First-principles data

formula & symmetry & case & theory & remark & atomic volume [Å3/atom] & experiment \\
\hline
rhombohedral Cs2RhCl3I3 & R3m & - & SevenNet-l3i5 (machine-learned potential) & - & 39 & - \\
cubic Ca3PH3 & Pm-3m & - & SevenNet-0 (machine-learned potential) & - & 23 & - \\
orthorhombic NbCoAl & Amm2 & +0.5% strain applied along the [010] axis & GGA-PBEsol & - & 14 & - \\
SnCSi6 & P-42m & - & GFN1-xTB (tight binding) & - & 20 & - \\
rhombohedral TaNbV3Mn & R3m & -2% isotropic strain within the (0001) plane & GGA-PBE & - & 14 & - \\
CoAgCuPd & P3m1 & - & GGA-PBEsol & - & 15 & - \\
GaPN2O & Cm & - & SevenNet-0 (machine-learned potential) & - & 12 & - \\
hexagonal Co7Si4 & P-6m2 & - & rSCAN & doubtful & 11 & - \\
orthorhombic ordered Hf0.75Zr0.25O2 & Amm2 & +0.8% isotropic strain within the (100) plane & PET-OMAD-S+D3(BJ) (machine-learned potential) & - & 11 & - \\
Rb3CsCl3I & Pm-3m & +2% uniaxial strain along [110] & GGA-PBE & - & 44 & - \\
tetragonal Si2CGe & P-4m2 & +1% isotropic strain within the (001) plane & GGA-PBE & - & 16 & - \\
anatase-type SnO2 & I41/amd & - & rigid-ion Morse (force field) & - & 13 & SnO2 (P42/mnm): volume = 11.97 Å³/atom (diffraction) \\
Hg4SeTe3 & P-4m2 & - & MACE-MPA-0 (machine-learned potential) & - & 36 & - \\
orthorhombic AgCuAl & Imm2 & at 3 GPa & vdW-DF & - & 15 & - \\
orthorhombic MnFePd3Ni3 & Pmmm & - & r²SCAN & - & 13 & - \\
monoclinic InGa3PAs3 & Pm & -0.75% strain applied along the [010] axis & GGA-PBEsol & - & 23 & - \\
orthorhombic HfTaSi & Pnma & - & GGA-PBEsol & - & 17 & - \\
orthorhombic HfGeSi2O8 & Pmmm & - & r²SCAN & - & 9 & - \\
tetragonal ordered Mg0.25Zn0.75O & I-42m & +0.75% isotropic strain within the (100) plane & GGA-PBE & - & 12 & - \\
trigonal RuIrCo & P3m1 & - & GGA-PBEsol & - & 13 & - \\
tetragonal LiCu3 & I4/mmm & -1% isotropic strain within the (110) plane & GGA-PBE & - & 12 & - \\
rhombohedral CuTlO2 & R-3m & - & GGA-PBE & - & 16 & - \\
orthorhombic IrCuAl & Pmmm & - & r²SCAN & - & 16 & - \\
demicheleite-(Br) (BiSBr) & - & +2% isotropic strain within the (010) plane & r²SCAN+D4 & - & 29 & unstrained BiSBr (Pnma): volume = 26.00 Å³/atom (diffraction) \\